First-principles data

crystal  space group  system  experimental value  functional  remark  ΔH_f [eV/atom]
MgHfS3  P4mm, #99  -  -  PET-OMAD-S+D3(BJ) (machine-learned potential)  -  -1.25
InAuO  Cmme, #67  -  -  PBE  -  -0.29
Mn2CuAgIn8  P422, #89  -  -  MACE-MPA-0 (machine-learned potential)  -  0.05
HfSi7C8  P3m1, #156  -  -  PET-OMat-S (machine-learned potential)  -  -0.18
CoAgAl2  P4mm, #99  -  -  MACE-MPA-0 (machine-learned potential)  -  -0.12
PdNi3Ge2Si2  Pm, #6  -  -  LDA  doubtful: it includes the strain energy of another functional's geometry  -0.49
TaPtSe4  P2/m  -  -  PET-OMAD-S (machine-learned potential)  doubtful: it includes the strain energy of another functional's geometry  -0.48
PtSb2  P-3m1  -  PtSb2 (Pa-3): formation enthalpy = -161 kJ/mol (at 298 K, by direct synthesis calorimetry)  PBE+D3(BJ)  -  -0.32
WSSe  -  2D sheet  -  PBE  -  -0.44
NaLiGa8  C2/m, #12  -  -  PET-MAD-S 1.6 (machine-learned potential)  -  -0.18
c-BN  -  -  formation enthalpy = -266.9 kJ/mol (powder, 298.15 K, fluorine bomb calorimetry)  vdW-DF-cx  -  -1.63
InBN2  Pmmn, #59  -  -  rev-vdW-DF2  -  -0.08
Na3SbFe2O6  C2/m, #12  -  -  PBE+U  -  -1.88
WIr  Pm-3m, #221  -  -  LAK  -  0.45
TiTaO4  Pnc2  -  -  PBE  doubtful: it includes the strain energy of another functional's geometry  -2.98
tetragonal FeTe  P4/nmm, #129  -  -  rev-vdW-DF2  -  -0.04
Cr5VC4  P-3m1, #164  -  -  LAK  doubtful: it includes the strain energy of another functional's geometry  0.30
BaSnCO  P3m1  -  -  PBEsol  doubtful  -0.61
ZnSiN2  P-6m2, #187  -  -  PBE  -  0.07
CaGa2  P6_3/mmc, #194  -  formation enthalpy = -116 kJ/mol (give or take 0.05, at 298 K, by liquid-gallium solution calorimetry)  PBE  -  -0.52
Zn6SSe5  Cm  -  -  rSCAN  doubtful: it includes the strain energy of another functional's geometry  -0.86
SrCaTi2O6  P4mm, #99  -  -  r²SCAN  -  -3.44
tetragonal NaNbO3  P4/mbm  -  NaNbO3 (Pbcm): formation enthalpy = -1315.9 kJ/mol (298 K)  MACE-MPA-0 (machine-learned potential)  -  -2.57
Hf3ZrO8  P-4m2, #115  -  -  r²SCAN  doubtful: it includes the strain energy of another functional's geometry  -3.85